HfZrTi2N4 (No. 47), (010) in-plane biaxial strain of +1.6%
functional: LDA
remark: doubtful
elastic strain energy: 10.78 meV per atom

ordered Sn0.25Ge0.625Si0.125 (No. 156), uniaxial [0001] strain of +2.25%
functional: PET-OMat-S (machine-learned potential)
atomic volume: 26.9 A^3/atom

Cu2InScO4 (P-3m1)
functional: r2SCAN
calculated band gap: 1.05 eV

MgGeO2 (No. 38), pressurized to 5 GPa
functional: HSE06@PBE
calculated lowest direct bandgap: 2.010 eV

Mn2OS (No. 187), pressurized to 10 GPa
functional: r2SCAN
net spin moment: 1.50 μB/atom

ordered W0.5Mo0.5 (No. 65), (010)-plane biaxial strain: +2%, cell clamped out of plane
functional: EAM (force field)
elastic strain energy: 25.60 meV per atom
average of the two in-plane principal stresses (tension taken as positive): 12.36 GPa

LuRu3C (No. 221), (110) in-plane biaxial strain of -1.2%
functional: r2SCAN+SOC
calculated band gap: 0.00 eV

beta1-NiZn, (001) in-plane biaxial strain of -2.4%
functional: PBE
out-of-plane strain ε_⊥ for the (001) orientation: 3.624 %

BaSrZrSnO6 (No. 216), (001) in-plane biaxial strain of +1.2%
functional: SevenNet-l3i5+D3(BJ) (machine-learned potential)
atomic volume: 14.7 A^3/atom

2H-MoTe2 (No. 194), uniaxial [1-100] strain of +2.4%
functional: LDA
remark: doubtful
average electron effective mass: 0.46 m0

WSSe, 2D slab
functional: PBE
a-axis lattice constant: 3.254 Å
lattice constant b: 16.88 Å
nearest-neighbor distance averaged over all atoms: 2.460 Å
vertical distance between the top and bottom atoms: 3.439 Å

ZnF2 (Pnma), at 2.5 GPa
functional: PBE+D3
remark: doubtful: it includes the strain energy of another functional's geometry
H − H_rutile: 103.9 meV per atom

ZnGeSi2N4 (No. 82), uniaxial [001] strain of -2%
functional: MACE-MPA-0 (machine-learned potential)
elastic strain energy: 1.275 meV per atom
uniaxial stress (tension positive): -1.743 GPa

In2GeSiO7 (No. 8)
functional: HSE06@PBE
calculated band gap: 4.25 eV

ordered Nb0.5Ta0.5W (No. 35)
functional: PET-OMat-S (machine-learned potential)
atomic volume: 17.1 A^3/atom

AuCu3-type YSn3 (Pm-3m)
functional: r2SCAN
Poisson's ratio ν_H in the Hill approximation: 0.362
longitudinal wave velocity of the polycrystalline aggregate: 3.546 km/s
v_t (polycrystal): 1.651 km/s
θ_D^el: 187.1 K
measured: Debye temperature 210 K (calorimetric)

MnCoP (No. 62)
functional: LDA (VWN)
net spin moment: 0.93 μB/atom
measured: saturation moment per atom 1 μB (approximate)

α-quartz SiO2 (No. 154), uniaxial [1-100] strain of +1%
functional: CHGNet 0.3.0+D3(BJ) (machine-learned potential)
remark: without LO-TO splitting
highest Γ-point phonon frequency: 1097 cm⁻¹
measured: unstrained SiO2 (P3221): highest zone-centre phonon 1157 cm⁻¹ (1.5 K, infrared reflectivity fit)

WTe2, sheet, +3% biaxial strain in its plane
functional: HSE06@PBE
calculated band gap: 1.27 eV

AlB3N2P2 (No. 160)
functional: PBEsol
a-axis lattice constant: 3.044 Å
lattice parameter c: 29.73 Å
mass density: 3.120 g/cm³
nearest-neighbor distance averaged over all atoms: 1.794 Å
min. Al–1NN distance: 1.865 Å
first-shell Al bond distance (max.): 1.904 Å

GeSi2C3 (No. 156), keeping the PbSi2C3 lattice
functional: PBEsol
c33: 298.9 GPa
c44: 124.2 GPa

SnSrTi2O6 (No. 225)
functional: MACE-MPA-0+D3(BJ) (machine-learned potential)
remark: without LO-TO splitting
highest Γ-point phonon frequency: 822 cm⁻¹

TlAuNAs (No. 160), pressurized to 3 GPa
functional: PBE
atomic volume: 20.6 A^3/atom

In3P2Sb (No. 20)
functional: PBEsol
E_f: -0.13 eV atom⁻¹

CaCl2 (No. 225)
functional: AM05
atomic volume: 25.0 A^3/atom
measured: CaCl2 (Pnnm): volume 28.09 Å³/atom (diffraction)

wurtzite AlP (P63mc)
functional: LDA
E_f: -0.63 eV atom⁻¹
measured: AlP (F-43m): formation enthalpy -166.5 kJ/mol (single crystal, 298 K)

cubic perovskite PbTiO3, optimization started from an orthorhombic Pmmm cell
functional: PBE+rVV10L
calculated band gap: 1.60 eV

cubic spinel CdIn2O4
functional: PBE
atomic volume: 14.5 A^3/atom
measured: volume 13.75 Å³/atom (diffraction)

NaZnAs (No. 129)
functional: SevenNet-0 (machine-learned potential)
E_f: -0.43 eV atom⁻¹

SnTiI8 (No. 3)
functional: LDA
E_f: -0.90 eV atom⁻¹

ordered Ni2Ge0.5Si0.5 (No. 26), (100) in-plane biaxial strain of -1.6%
functional: PET-OMat-S (machine-learned potential)
elastic strain energy: 4.437 meV per atom
average of the two in-plane principal stresses (tension taken as positive): -4.069 GPa

AgCu2In (No. 216)
functional: r2SCAN
atomic volume: 15.4 A^3/atom